Simulation summary

Measurements on BiFeO3 (R3c) find a bulk modulus of 100 GPa (powder, synchrotron XRD in a diamond anvil cell at room temperature). Calculations on BiFeO3 (P4mm) with r2SCAN+U yield a bulk modulus of 98 GPa.
Measurements on WO3 (P21/c) find a bulk modulus of 27 GPa. Calculations on tungstia (#57) with r²SCAN yield a bulk modulus of 156 GPa.
With r²SCAN, we obtain for Sr3Hf2O7 (#68) a bulk modulus of 140 GPa.